r²SCAN+SOC predicts that Ti3MoIn2 (Cmmm) has an atomic volume of 18 Å³ per atom.
PET-OMAD-S (machine-learned potential) gives W3Pd2 (I4/mmm) (+3% biaxial strain in the (110) plane) an atomic volume of 15 Å³ per atom.
r2SCAN predicts that Pd3Ni5 (Cmmm) has an atomic volume of 12 Å³ per atom.
HSE06 gives CrRuCo4Al2 (R-3m) (remark: doubtful: the cell isn't fully relaxed) an atomic volume of 13 Å³ per atom.
LDA predicts that La3Co2NiSn3 (P-62m) has an atomic volume of 20 Å³ per atom.
HSE06+D3 predicts that S (P3221) (under 1 GPa pressure) has an atomic volume of 24 Å³ per atom. In experiments on S (Fddd) at ambient pressure, the volume is 25.76 Å³/atom (298 K, diffraction).
LDA gives MoP2 (Cmc21) (under 6 GPa pressure) an atomic volume of 14 Å³ per atom.
PBEsol predicts that Y3MnAl3SiGe (P-6) (spins antiparallel between neighbouring (10-11) planes) has an atomic volume of 19 Å³ per atom.
EAM (force field) gives Mg2Au3Ag4 (C2/m) (under 20 GPa pressure) an atomic volume of 16 Å³ per atom.
BEEF-vdW gives BaMg2LaFe (P4/mmm) an atomic volume of 29 Å³ per atom.
PBEsol predicts that ordered ZnTe0.25S0.25Se0.5 (Pm) (Pm-ordered, unlike-pair fraction 46%) has an atomic volume of 23 Å³ per atom.
r²SCAN+D3(BJ) predicts that MgSe2 (P-3m1) has an atomic volume of 22 Å³ per atom.